Compound  Symmetry  lab value  Functional  Theoretical E_gap [eV]
double perovskite Cs2AgInF6  Fm-3m  -  PBEsol  1.93
monoclinic ordered Zr0.5Ti0.5O2  Pc, #7  Zr0.5Ti0.5O2 (alloy, Pbcn): band gap 3.65 eV (diffuse reflectance at room temperature)  HSE06  4.48